Calculated properties

1. C15 Ni₂Sc: r2SCAN electronic density of states near the Fermi level (within about 0.2 eV) 0.675 states/eV per atom
2. Cs₃AsF₆ in Fm3̄m, No. 225: HSE06 D_calc 4.218 g/cm³, average nearest-neighbor distance 2.412 Å, cell parameter a 9.745 Å, average of the 6 shortest interatomic distances from the As site 2.053 Å
3. Zr₃TiS₄Se₄ in P3m1, No. 156, +0.5% axial strain in the [11̄00] direction: HSE06+D3 cell parameter a 7.340 Å, cell length c 6.106 Å, D_calc 4.476 g/cm³, average nearest-neighbor distance 2.529 Å, minimum first-shell coordination distance d_min of S 2.452 Å, distance from S to its farthest first-shell neighbor 2.544 Å
4. MgZrO₃ (magnesium zirconate) in P4mm, No. 99: r2SCAN average volume per atom 14.1 Å³ per atom
5. Ga₄SnS₇ in Pc, No. 7, biaxially strained by +1% in the (001) plane: MACE-MPA-0 (machine-learned potential) average volume per atom 25.0 Å³ per atom [experimental value: unstrained Ga4SnS7 (Pc): volume = 22.91 Å³/atom (293 K, diffraction)]
6. Al₂Ga₂BSb₅ in R3m, No. 160: HSE06 (remark: doubtful: it includes the strain energy of another functional's geometry) E_f -0.03 eV/atom
7. Si3CGe2 in Imm2, at 6 GPa: r2SCAN calculated band-gap energy 0.00 eV
8. Co₁₄PtFe in Amm2, No. 38: r2SCAN E_f -0.03 eV/atom
9. HfMgSi₂O₇ in C2, No. 5: SCAN+rVV10 calculated band-gap energy 5.49 eV
10. ReV₂S₃Se₃ in Cm, No. 8, at the lattice parameters of Mo₂ReS₃Se₃: r2SCAN+D3(BJ) net magnetization 0.11 μ_B/atom
11. Zn₂HgCdTe₄ in Aem2, No. 39, Cm-ordered, unlike-pair fraction 62%: MACE-MPA-0+D3(BJ) (machine-learned potential) E_f -0.30 eV/atom
12. CsErCdSe3 in Cmcm: PET-OMat-S (machine-learned potential) lowest ω_opt(Γ) (< 0 if imaginary) 29.57 cm⁻¹
13. Ag₄SrGe₃ in P4/mmm, No. 123: r2SCAN E_f -0.14 eV/atom
14. hexagonal CsMgCl3 in P63/mmc: PET-OMat-S (machine-learned potential) average volume per atom 30.1 Å³ per atom
15. VMgBr₆ in R3̄, No. 148, (0001) biaxial strain, ε∥ = +3%, ε⊥ = 0: PBEsol+DMFT largest long-lived d-shell local moment in the paramagnetic state 1.198 μ_B, maximum instantaneous local moment of a d shell 1.865 μ_B, effective mass enhancement 2.446
16. B2 scandium antimonide: PBEsol electronic density of states near the Fermi level (within about 0.2 eV) 1.341 states/eV per atom, mean carrier speed at the Fermi energy 3.082 10⁵ m/s
17. GaAl₄N₄As in I4̄m2, No. 119, +3% axial strain in the [001] direction: r2SCAN average volume per atom 12.6 Å³ per atom
18. In₄SrBaO₈ in Pm, No. 6: r2SCAN directionally averaged hole effective mass (harmonic mean) 1.483 m0
19. BiNi8CuSn2 in P3m1: SCAN+rVV10 (remark: doubtful: it includes the strain energy of another functional's geometry) E_f 0.05 eV/atom
20. Fe5Ni6Ge in C2/m: r2SCAN+rVV10 (remark: doubtful: it includes the strain energy of another functional's geometry) E_f -0.12 eV/atom
21. CdHgMg₂Se₄ in P3, No. 143: HSE06 D_calc 5.063 g/cm³, average nearest-neighbor distance 2.604 Å, cell parameter a 7.435 Å, cell length c 13.93 Å
22. SrNiPdSi in R3m: r2SCAN E_f -0.59 eV/atom
23. In₂Ca₆O in Fm3̄m, No. 225: HSE06 lowest ω_opt(Γ) (< 0 if imaginary) 26.39 cm⁻¹
24. AlB2-type TiU₂: r2SCAN lowest ω_opt(Γ) (< 0 if imaginary) 125.9 cm⁻¹
25. Ba5Sn in P4/mmm, on the lattice of Ba5Ga: HSE06 (remark: doubtful) electronic density of states near the Fermi level (within about 0.2 eV) 1.076 states/eV per atom
26. WVSe₂Te₂ in P6̄m2, No. 187: LDA net magnetization 0.11 μ_B/atom
27. Sn₃C₄ in C2/m, No. 12: TPSS electronic density of states near the Fermi level (within about 0.4 eV) 0.091 states/eV per atom
28. Hg₂CdS₂Se in R3m, No. 160, biaxially strained by -0.75% in the (0001) plane: WC ΔE vs. the undeformed cell 0.835 meV per atom, half-trace of the in-plane stress tensor (compression negative) -0.661 GPa
29. Co₃CeB₂ in P6/mmm, No. 191: r2SCAN electronic density of states near the Fermi level (within about 0.2 eV) 0.496 states/eV per atom
30. TiZr₄ScSi₄ in P4/m, No. 83: PET-OMat-S (machine-learned potential) incompressibility 123 GPa
31. MnNb₂Zr in P4/mmm, No. 123: r2SCAN E_f 0.12 eV/atom
32. FeWO4 in P-1: HSE06 maximum spin magnetic moment on a single atom 3.671 μ_B [experimental value: FeWO4 (P2/c): ordered moment = 4.75 μB (for Fe, at 30 K, by neutron diffraction, on a powder)]